Calculated properties

According to revPBE+D3, orthorhombic Ba₂HgS₅ [Pnma] has an atomic volume of 26.8 Å^3/atom. In the lab, it shows a volume of 27.67 Å³/atom (293 K, diffraction).

According to r2SCAN+rVV10, at 300 K with vibrations, rock-salt PbSe has an atomic volume of 29.5 Å^3/atom. As measured, it has a volume of 28.71 Å³/atom (diffraction).

At the SCAN level, rock-salt LaSe [Fm-3m] shows an atomic volume of 28.3 Å^3/atom. As measured, it has a volume of 27.82 Å³/atom (diffraction).

According to B3LYP, Ruddlesden-Popper Sr₂TiO₄ [I4/mmm] has an atomic volume of 13.8 Å^3/atom. When it is measured, the volume is 13.58 Å³/atom (diffraction).

At the r2SCAN meta-GGA level, Bi4Ge3O12 [I-43d] shows an atomic volume of 15.5 Å^3/atom. As measured, it has a volume of 15.22 Å³/atom (diffraction).

At the BLYP level, B2 TiCo shows an atomic volume of 13.7 Å^3/atom.

At the GGA-PBEsol level, cubic PdIn [Pm3̄m] shows an atomic volume of 17.1 Å^3/atom.

At the vdW-DF3-opt2 level, hexagonal Na3Sb [P63/mmc] shows an atomic volume of 28.9 Å^3/atom. In the lab, it shows a volume of 29.48 Å³/atom (diffraction).

At the SCAN level, Ag2Nb(S2)(P2S6) [Pnma] shows an atomic volume of 21.4 Å^3/atom. When it is measured, the volume is 20.92 Å³/atom (diffraction).

According to optB88-vdW, orthorhombic MoBr₃ [Pmmn] has an atomic volume of 28.7 Å^3/atom. Experiment gives it a volume of 28.70 Å³/atom (298 K, diffraction).

According to MS2, Ba2CuTeO6 [C2/m] has an atomic volume of 14.2 Å^3/atom. In the lab, Ba2CuTeO6 (I4/m) shows a volume of 13.50 Å³/atom (diffraction).

At the PBE+D3 level, CsCl-type ScCu shows an atomic volume of 16.4 Å^3/atom. Measurements on it find a volume of 17.26 Å³/atom (diffraction).

According to r2SCAN meta-GGA, AgAuTe4 [P2/c] has an atomic volume of 29.5 Å^3/atom. Measurements on it find a volume of 27.81 Å³/atom (diffraction).

At the B3LYP level, monoclinic Rb₅Li₆B₁₁O₂₂ [C2] shows an atomic volume of 12.8 Å^3/atom. In the lab, it shows a volume of 12.34 Å³/atom (153 K, diffraction).

According to MS2, B19 TiPd has an atomic volume of 15.3 Å^3/atom. Measurements on TiPd (Pm-3m) find a volume of 16.08 Å³/atom (diffraction).

At the LAK level, LaTe3 [Cmcm] shows an atomic volume of 35.2 Å^3/atom.

According to GGA-PBE, orthorhombic Cu₂MgSiS₄ [Pmn2₁] has an atomic volume of 19.1 Å^3/atom. As measured, it has a volume of 18.83 Å³/atom (293 K, diffraction).

At the GGA-PBE level, orthorhombic Cd₂SnO₄ [Pbam] shows an atomic volume of 13.2 Å^3/atom. Measurements on Cd2SnO4 (Pbam) find a volume of 12.51 Å³/atom (diffraction).

According to r2SCAN, at 300 K with vibrations, tetragonal ErVO₄ [I4₁/amd] has an atomic volume of 13.0 Å^3/atom. In the lab, it shows a volume of 13.17 Å³/atom (diffraction).

At the optB88-vdW level, C14 ZrAl₂ shows an atomic volume of 17.7 Å^3/atom.

According to r2SCAN+D4, DyVO4 [I41/amd] has an atomic volume of 13.2 Å^3/atom. Experimentally, DyVO4 (I41/amd) has a volume of 13.34 Å³/atom (diffraction).

At the PBE0 level, monoclinic AlI₃ [P2₁/c] shows an atomic volume of 52.5 Å^3/atom. Experimentally, AlI3 (P21/c) has a volume of 41.17 Å³/atom (diffraction).

According to revPBE, zincospiroffite (Zn₂Te₃O₈) (remark: it relaxed far from the starting structure) has an atomic volume of 18.2 Å^3/atom. As measured, Zn2Te3O8 (C2/c) has a volume of 14.82 Å³/atom (diffraction).

According to revPBE+D3, hexagonal La₃CuGeSe₇ [P6₃] has an atomic volume of 24.6 Å^3/atom. As measured, it has a volume of 25.46 Å³/atom (diffraction).